Relaxed structures from a DFT study of P on Ce's site in CeO2 (Fm-3m)

They can include metastable forms and reference structures, such as a clean host or a free molecule. Learned potentials proposed many of the starting structures, and made any amorphous part.

A periodic cell (Ce19O40P, charge +1), relaxed in r2SCAN:
60
Lattice="-2.7188 5.4377 8.1565 8.1565 5.4377 2.7188 -8.1565 5.4377 -2.7188" pbc="T T T"
O -4.055 6.769 -1.341
O -6.701 6.898 -1.232
Ce -5.475 5.444 0.007
Ce -2.816 8.042 -0.006
Ce -2.7 2.752 0.101
O -0.993 9.915 0.871
O 1.343 4.097 1.331
O -1.357 6.992 1.325
O -4.067 4.058 1.389
O 4.053 4.058 1.375
O -1.35 4.258 1.397
O 1.407 6.731 1.368
O -6.795 6.839 1.429
O -4.093 6.78 1.422
O -3.927 9.478 1.368
O 1.588 9.324 1.582
Ce 0.051 2.723 2.713
Ce 2.75 5.412 2.723
Ce -5.443 8.179 2.749
Ce 0.095 8.17 2.711
Ce -2.705 10.954 2.687
Ce -2.716 5.452 2.757
O -1.372 9.496 3.9
O -1.353 6.771 4
O -4.023 12.25 4.048
O 1.449 4.121 4.089
O 1.342 6.831 4.087
O 4.013 6.763 4.068
O -6.957 9.505 4.089
O -4.121 9.547 4.074
O -1.341 12.185 4.141
O -1.329 4.054 4.219
O -4.089 6.824 4.21
O 1.341 9.552 4.163
O 6.606 7.08 4.314
O -10.014 9.914 4.451
Ce 0.016 5.537 5.442
Ce -2.626 8.197 5.395
Ce 2.711 8.168 5.448
Ce -5.439 10.83 5.442
Ce 0.016 10.915 5.443
Ce -2.702 13.506 5.357
O -1.137 7.07 6.574
O -1.381 9.687 6.736
O 1.451 6.762 6.816
O -4.029 9.306 6.816
O -6.701 9.526 6.816
O 1.35 9.515 6.829
O 4.075 9.529 6.793
O -4.075 12.123 6.762
O 1.368 12.229 6.823
O -1.347 12.445 6.82
O -3.739 6.283 7.147
Ce 2.635 10.857 8.083
Ce -0.044 8.128 8.183
Ce -2.704 10.903 8.157
Ce 0.039 13.604 8.271
O 3.985 9.377 9.437
O 1.484 12.234 9.517
P 4.886 10.331 10.33
